We ran PW91 on HfTaCSi (P4/mmm) and found that its theoretical electronic band gap is 0.0 eV.

We ran optB88-vdW on Ba2ZnMoO6 (Fm-3m) (at 4 GPa) and found that its theoretical electronic band gap is 2.3 eV.

We ran HSE06@PBE on bridgmanite (magnesium metasilicate) and found that its theoretical electronic band gap is 8.3 eV. Experimentally, MgSiO3 (enstatite, Pbca) has a band gap of 8.8 eV (300 K, normal-incidence specular reflectance).

When Al4NP2Sb (P-4m2, tetragonal) is calculated with LAK, the theoretical electronic band gap is 0.7 eV.

When PtCoSi (P63/mmc, hexagonal) is calculated with DFT-PBE, the theoretical electronic band gap is 0.0 eV.

We ran WC on CdHgPBr (Pmm2, orthorhombic) (under 8 GPa pressure) and found that its theoretical electronic band gap is 1.3 eV.

When a 2D sheet of SnBi2Te4 is calculated with DFT-PBEsol, the theoretical electronic band gap is 0.7 eV.

We ran HSE06@PBE on Zn4SbB3O10 (Cm, monoclinic) and found that its theoretical electronic band gap is 3.4 eV.

When a sheet of BiInSe3 is calculated with PW91, the theoretical electronic band gap is 0.0 eV.

When Ta2WCN2 (Amm2, orthorhombic) ((100) in-plane biaxial strain of +0.8%) is calculated with DFT-PBEsol, the theoretical electronic band gap is 0.0 eV.

When α-TeO2 (P41212) (-3% biaxial strain in the (100) plane) is calculated with DFT-PBE, the theoretical electronic band gap is 2.7 eV. When unstrained TeO2 (P41212) is measured, the band gap is 3.58 eV (powder, 295 K, diffuse reflectance).

When zinc-blende iron mononitride is calculated with DFT (LDA), the theoretical electronic band gap is 0.0 eV.

When ZnAl2P2I2 (C2, monoclinic) ((001) in-plane biaxial strain of -2%) is calculated with HSE06@PBE, the theoretical electronic band gap is 1.9 eV.

When Fe2IrPd2Ni3 (Pmm2, orthorhombic) is calculated with DFT (LDA), the theoretical electronic band gap is 0.0 eV.

When SrPbHf2O6 (P4/mmm) (on the lattice of SrPbTi2O6) is calculated with DFT-PBEsol, the theoretical electronic band gap is 3.6 eV.

When LiLaPCl (R3m, rhombohedral) is calculated with r2SCAN+D3(BJ), the theoretical electronic band gap is 2.3 eV.

We ran DFT-PBE on YAlGaN3 (P3m1, trigonal) and found that its theoretical electronic band gap is 1.0 eV.

We ran r2SCAN0 on ordered KCd0.5Zn0.5Sb (P-6m2, hexagonal) and found that its theoretical electronic band gap is 1.6 eV.

We ran PBE+D3 on GaAlPSb (P3m1) and found that its theoretical electronic band gap is 0.0 eV.

When Sc2InAl3N6 (Amm2, orthorhombic) is calculated with DFT-PBEsol, the theoretical electronic band gap is 0.6 eV.

We ran HSE06@PBE on ordered Ge0.25Si0.75O2 (Fmm2, orthorhombic) (under 6 GPa pressure) and found that its theoretical electronic band gap is 6.9 eV.

We ran DFT-r2SCAN on Sn2SbBr (P-6m2, hexagonal) and found that its theoretical electronic band gap is 0.0 eV.

We ran DFT (LDA) on NbMoSe4 (P-6m2) (at 6 GPa) and found that its theoretical electronic band gap is 0.0 eV.

When ordered Mg0.25Zn0.75O (Pm, monoclinic) is calculated with LAK, the theoretical electronic band gap is 1.9 eV. Measurements on Mg0.25Zn0.75O (alloy, wurtzite, P63mc) find a band gap of 3.8 eV (film, 300 K, optical absorption).